Calculated properties

KYAg₈ (space group C2/m), -4.5% (001) biaxial strain, out-of-plane dimension fixed; DFT-PBE; density of states within about 0.2 eV of the Fermi level: 0.360 states/eV per atom; mean in-plane stress, positive in tension: -7.309 GPa
ScAlO₃ (space group R3m); rev-vdW-DF2; volume: 11 Å³ per atom [measured: ScAlO3 (Pnma): volume 9.30 Å³/atom (diffraction)]
ordered Sc₀.₇₅Ga₀.₂₅N (space group Cmmm); r2SCAN+SOC; lowest optical phonon at the zone centre (negative if imaginary): 90.40 cm⁻¹
ordered Ta₀.₅Nb₀.₅C (space group R3̄m), at 6 gigapascals; DFT-PBEsol; lattice constant a: 3.125 Å; lattice constant c: 15.31 Å; density: 11.46 g/cm³; mean distance to the nearest neighbour: 2.205 Å; shortest distance from Ta to its first shell of neighbours: 2.199 Å; longest distance from Ta to its first shell of neighbours: 2.199 Å
ordered GeTe₀.₂₅Se₀.₇₅ (space group R3m); PET-MAD-S 1.6 (machine-learned potential) (remark: doubtful: it relaxed to a cell whose proportions differ from the given one's by over 8%); volume: 25 Å³ per atom
IrCo₅ (space group Cmmm), uniaxial ε_[100] = -3%, ε⊥ = 0; MACE-MPA-0 (machine-learned potential); energy relative to the unstrained cell: 11.05 meV/atom; uniaxial stress, positive in tension: -10.43 GPa
AgTaP2 (space group R-3m), at 10 GPa; DFT-PBEsol; lattice constant a: 3.043 Å; lattice constant c: 22.84 Å; density: 9.537 g/cm³; mean distance to the nearest neighbour: 2.541 Å; shortest distance from P to its first shell of neighbours: 2.490 Å; longest distance from P to its first shell of neighbours: 3.043 Å
Cu₃PTe₄ (space group I4̄2m), +2% (100) biaxial strain, out-of-plane dimension fixed; DFT-r2SCAN; mean distance to the nearest neighbour: 2.575 Å; shortest distance from Te to its first shell of neighbours: 2.565 Å; longest distance from Te to its first shell of neighbours: 2.617 Å
In₃GaTe₂Se₂ (space group F222), uniaxial ε_[001] = +2%, ε⊥ = 0; DFT-HSE06; computed smallest direct gap: 0.466 eV
ordered Si₀.₅Ge₀.₅ (space group P3̄m1), biaxially strained by +1.5% in the (0001) plane; PET-OMAD-S (machine-learned potential); lowest optical phonon at the zone centre (negative if imaginary): 46.16 cm⁻¹
TiSe (space group Pnma), uniaxial strain ∥ [100]: +1.6%; DFT-PBEsol; volume: 17 Å³ per atom [measured: unstrained TiSe (Pnma): volume 17.56 Å³/atom (diffraction)]
ordered Ge₀.₅Si₀.₅O₂ (space group P321); DFT-r2SCAN; volume: 17 Å³ per atom
InGa2As3 (space group P3m1), -0.8% biaxial strain in the (10-10) plane; GFN1-xTB (tight binding); lowest optical phonon at the zone centre (negative if imaginary): 23.25 cm⁻¹
Sr₂GaSbO₆ (space group P4/mcc); HSE06@PBE; computed band gap: 2.8 eV [measured: Sr2GaSbO6 (I4/m): band gap 3.52 eV (powder, 295 K, diffuse reflectance)]
CsKAgGaCl₆ (space group P4₂/mmc); PET-OMat-S (machine-learned potential); elastic constant C44: 8.59 GPa; Poisson's ratio (Hill average): 0.316; longitudinal speed of sound in a polycrystal: 3.214 km/s; transverse speed of sound in a polycrystal: 1.668 km/s; elastic Debye temperature: 182.7 K
MnAlP₂S₆, freestanding sheet; DFT (LDA); computed band gap: 0.0 eV